Simulation summary

tetragonal strontium orthogermanate (I4/mmm, tetragonal) ((001) in-plane biaxial strain of +0.5%) was studied in PBEsol, where its energy relative to the unstrained cell equals 0.364 meV/atom and its mean in-plane stress, positive in tension equals 1.123 GPa.
Within PBEsol+D3(BJ), trigonal Ga2InPSb2 (P3m1, trigonal) is found to have a density of states within about 0.2 eV of the Fermi level of 0.089 states/eV per atom.
orthorhombic ordered In0.75Al0.25P0.5As0.5 (Pmm2, orthorhombic) was studied in r²SCAN, where its lowest optical phonon at the zone centre (negative if imaginary) equals 51.06 cm⁻¹, its mean lattice thermal conductivity at 300 K equals 20.49 W/(m K) and its mean lattice thermal conductivity at 300 K with a single isotope of each element equals 20.52 W/(m K).
Within HSE06, cubic AuInIrZr (F-43m, cubic) is found to have a density of states within about 0.2 eV of the Fermi level of 0.500 states/eV per atom and a mean Fermi velocity of 5.901 10⁵ m/s.
Within PBEsol, TiTaW4 (Cmmm) is found to have a volume of 15.9 Å³/atom.
trigonal ordered Mg0.5Cd0.5S0.5Se0.5 (P3m1, trigonal) was studied in LDA, where its volume equals 24.4 Å³/atom.
Experiment gives unstrained WSnO4 (Pnna) a volume of 13.65 Å³/atom (diffraction). Within HSE06, WSnO4 (Pnna) (+0.5% biaxial strain in the (001) plane) is found to have a volume of 14.0 Å³/atom.
hexagonal Ag3AlB8 (P6/mmm, hexagonal) was studied in r²SCAN+rVV10, where its volume equals 10.0 Å³/atom.
Within PBEsol+D3, rhombohedral lithium thioindate (R-3m, rhombohedral) is found to have a formation energy of -1.13 eV/atom.
Within PBEsol, tetragonal Ag4CaPd2 (I4/mmm, tetragonal) is found to have a volume of 18.0 Å³/atom.
InGa3N4 (Pmm2) was studied in SevenNet-0 (machine-learned potential), where its lowest optical phonon at the zone centre (negative if imaginary) equals 107.7 cm⁻¹.
Within PBEsol, velikite (Cu2HgS4Sn) ((001) in-plane biaxial strain of +1.5%) (remark: without LO-TO splitting) is found to have a highest zone-center phonon frequency of 333 cm-1.
trigonal CGeSi4 (P3m1, trigonal) was studied in PET-OMAD-S (machine-learned potential), where its elastic constant C44 equals 50.25 GPa, its Poisson's ratio (Hill average) equals 0.269, its Vickers hardness (empirical estimate) equals 8.310 GPa, its longitudinal speed of sound in a polycrystal equals 7.338 km/s, its transverse speed of sound in a polycrystal equals 4.125 km/s and its elastic Debye temperature equals 533.0 K.
Within r²SCAN+SOC, cubic Ag2H6Sn (Fm-3m, cubic) is found to have a formation energy of 0.77 eV/atom.
orthorhombic AgNaRb2Te4Ti (C222, orthorhombic) was studied in LDA, where its hole mass (harmonic mean over directions) equals 0.575 m_e.
SiSn (P3m1) (+2.4% biaxial strain in the (10-10) plane) was studied in PBEsol, where its volume equals 27.6 Å³/atom.